Calculated properties

ZrGa2Ge (space group P4/mmm); LDA (remark: doubtful); average v<sub>F</sub> 6.914 10⁵ m/s
tetragonal ZrScAu<sub>2</sub> (space group #99); HSE (remark: doubtful: the cell and its end members may not have kept one structure); ΔH<sub>mix</sub> relative to ZrAu (P4/nmm) and ScAu (P4/nmm) 65.12 meV atom⁻¹
BiNbO4 (space group Cmc21); LDA; computed minimum direct band gap 2.732 eV; vs experiment: BiNbO4 (P-1): optical gap 3.36 eV (at an unstated temperature, by diffuse reflectance, on a polycrystal)
tetragonal ZnAlBSe<sub>4</sub> (space group #82), fixed ZnAlBS<sub>4</sub> cell; HSE; computed VBM–CBM gap 3.36 eV
monoclinic Lu<sub>3</sub>AgO<sub>6</sub> (space group #10); r²SCAN; electron band mass 1.00 m0
rhombohedral RuPt<sub>2</sub>Al<sub>4</sub> (space group #166); HSE; min. optical phonon freq. at Γ (imag. as negative) 98.79 1/cm
Cs4Pt2S2TeSe (space group Cm); r²SCAN; formation energy from the elements -1.05 eV atom⁻¹
tetragonal In<sub>8</sub>As<sub>7</sub>Sb (space group #115); GGA-PBEsol; Voigt–Reuss–Hill shear modulus 24.90 GPa; polycrystalline Young's modulus (Hill) 64.69 GPa; C11 91.71 GPa; C12 26.67 GPa; C13 42.82 GPa; C33 75.01 GPa
hexagonal NbSnS<sub>2</sub>Se<sub>2</sub> (space group #187), under an applied pressure of 0.5 GPa; HSE06+D3(BJ); N(E) within ~0.2 eV of E<sub>F</sub> 0.433 states/eV per atom
rhombohedral SrCaCl<sub>2</sub> (space group #166); PET-MAD-S 1.6 (machine-learned potential) (remark: doubtful: it relaxed to a cell whose proportions differ from the given one's by over 8%); Voigt–Reuss–Hill shear modulus 8.99 GPa; polycrystalline Young's modulus (Hill) 24.05 GPa; C11 34.55 GPa; C12 12.75 GPa; C13 24.03 GPa; C33 40.45 GPa
rhombohedral Ti<sub>3</sub>S (space group #167); r²SCAN; min. optical phonon freq. at Γ (imag. as negative) 23.49 1/cm
tetragonal CHN (space group I4mm), at 3 GPa; PET-OMAD-S+D3(BJ) (machine-learned potential); min. optical phonon freq. at Γ (imag. as negative) 280.6 1/cm
orthorhombic Ga<sub>3</sub>Al<sub>2</sub>As<sub>5</sub> (space group #44); r²SCAN; mean atomic volume 22.8 Å³ per atom
orthorhombic TiW<sub>2</sub>NbC<sub>4</sub> (space group #25); HSE; mean atomic volume 10.3 Å³ per atom
tetragonal CsLiI<sub>2</sub> (space group #129); GGA-PBEsol; min. optical phonon freq. at Γ (imag. as negative) 20.72 1/cm; direction-averaged optical dielectric constant 3.379; direction-averaged n(0) 1.838; optical birefringence (extraordinary minus ordinary) -0.043
tetragonal Al<sub>3</sub>P<sub>2</sub>Sb (space group #119); HSE; computed VBM–CBM gap 1.69 eV